Computed values

Crystal & Space group & expt. & Method & Length of lattice vector a [Å] & Cell length b [Å] & Unit-cell parameter c [Å] \\
\hline
BaHgS2 & Pmc21 & a = 4.217, b = 14.409, c = 7.335 Å (296 K, diffraction, on the paper's own axes) & LAK & 4.292 & 14.753 & 7.504 \\